Calculated properties

PET-OMat-S (machine-learned potential) predicts that La2PtSe (R-3m, No. 166) (remark: without LO-TO splitting) has a highest optical phonon frequency at Γ of 136 1/cm.

r2SCAN meta-GGA gives Fr2MoCuI6 (Fm-3m, No. 225) (at 0.5 GPa) (remark: not the ground state; without LO-TO splitting) a highest optical phonon frequency at Γ of 165 1/cm.

TPSS gives TiRuIrPt (Pmmm) a cell volume per atom of 14.4 Å3/atom.

WC predicts that RuCuZn2 (Fm-3m, No. 225) has a computed bandgap of 0.00 eV.

r2SCAN meta-GGA gives TiNb2Al9 (Fmmm, No. 69) a ρ(300 K) of 24.1 μΩ cm.

r2SCAN meta-GGA predicts that Y2Pd4SnSi3 (Amm2, No. 38) has a lowest zone-centre optic mode frequency (negative when imaginary) of 75.22 1/cm.

PET-MAD-S 1.6 (machine-learned potential) predicts that CsKSeS (P3m1, No. 156) has a second-order elastic constant C44 of 10.67 GPa, an isotropic Poisson ratio (VRH) of 0.271, a polycrystalline longitudinal sound velocity of 2.986 km s⁻¹, a speed of sound (shear waves, polycrystal) of 1.673 km s⁻¹ and a θ_D from elastic constants of 165.2 K.

GGA-PBEsol predicts that Ti3C (Cmmm, No. 65) has an electronic density of states near the Fermi level (within about 0.2 eV) of 0.721 states/eV per atom, an average Fermi velocity of 2.808 10⁵ m/s, a direction-averaged ω_p of 3.613 eV and a bulk resistivity × MFP, directional mean of 12.45 10⁻¹⁶ Ω m².

HSE06 hybrid DFT predicts that VGaO2 (R-3m, No. 166) (remark: doubtful: the cells may be in different spin or electronic states, so their differences needn't come from the stated change) has a cell volume per atom of 10.7 Å3/atom.

rev-vdW-DF2 predicts that TaNbV2C3 (R3m, No. 160) (remark: doubtful: it includes the strain energy of another functional's geometry) has an enthalpy of formation of -0.51 eV atom⁻¹.

Measurements on unstrained CdZnSe2 (alloy, F-43m) find a band gap of 2.1 eV (experimental value quoted from Adachi's 2009 compilation). TASK gives CdZnSe2 (P-4m2) (-1% biaxial strain in the (001) plane) a computed bandgap of 2.21 eV.

r2SCAN meta-GGA predicts that Ti2InS (R3m, No. 160) (remark: without LO-TO splitting) has a highest optical phonon frequency at Γ of 406 1/cm.

HISS predicts that ordered InSb0.75As0.25 (P3m1, No. 156) has a computed bandgap of 0.00 eV.

HSE06 hybrid DFT gives CaLaIrCu (Amm2, No. 38) an enthalpy of formation of -0.43 eV atom⁻¹.

r2SCAN meta-GGA gives InGa2BSb4 (Pm) (+2% biaxial strain in the (001) plane) a lattice parameter a of 7.555 Å, a lattice parameter b of 4.323 Å, a cell length c of 7.422 Å, a D_calc of 5.510 g/cm^3, a nearest-neighbor distance averaged over all atoms of 2.524 Å and a minimum first-shell coordination distance d_min of In of 2.748 Å.

Experiment gives In0.25Ga0.75As (alloy, F-43m) a band gap of 1.18 eV (film, strained on GaAs, optical measurement). evGW0@r²SCAN predicts that ordered In0.25Ga0.75As (Pm, No. 6) has a computed direct band gap of 0.942 eV.

r2SCAN meta-GGA gives CuHg2InSe4 (I-4) a D_calc of 6.898 g/cm^3, a nearest-neighbor distance averaged over all atoms of 2.505 Å, a lattice parameter a of 6.019 Å, a cell length c of 11.90 Å and a ⟨d_NN⟩ (In site, 4-fold coordination) of 2.619 Å.

Experimentally, AuCu (P4/mmm) has a = 2.8, c = 3.67 Å (X-ray diffraction). Experimentally, AuCu (tetra-auricupride, P4/mmm) has a density of 15.03 g/cm³. r2SCAN meta-GGA predicts that L10 AuCu has a lattice parameter a of 2.808 Å, a cell length c of 3.688 Å, a D_calc of 14.88 g/cm^3, a nearest-neighbor distance averaged over all atoms of 2.709 Å, a minimum first-shell coordination distance d_min of Au of 2.709 Å and a distance from Au to its farthest first-shell neighbor of 2.808 Å.

HSE06 hybrid DFT gives Ga4AlBN6 (R3, No. 146) a lowest zone-centre optic mode frequency (negative when imaginary) of 166.7 1/cm.

SCAN gives YSc2AlN4 (Pm, No. 6) a cell volume per atom of 13.6 Å3/atom.

SCAN+rVV10 gives Ba3Sc4O9 (R-3, No. 148) a hole effective mass m_h* harmonically averaged over directions of 1.394 m_0.

PBEsol+D3 predicts that chalcopyrite cadmium silicon arsenide (I-42d, No. 122) (+4.5% shear, axes [110] and [001]) has a strain-induced change in total energy of 6.705 meV/atom and a shear component of the stress tensor of 2.061 GPa.

r²SCAN+rVV10 predicts that TiVO3 (R3c, No. 161) (remark: not the ground state) has an enthalpy of formation of -3.02 eV atom⁻¹.

optPBE-vdW predicts that Ge2BiSbSe6 (R3, No. 146) has an enthalpy of formation of -0.30 eV atom⁻¹.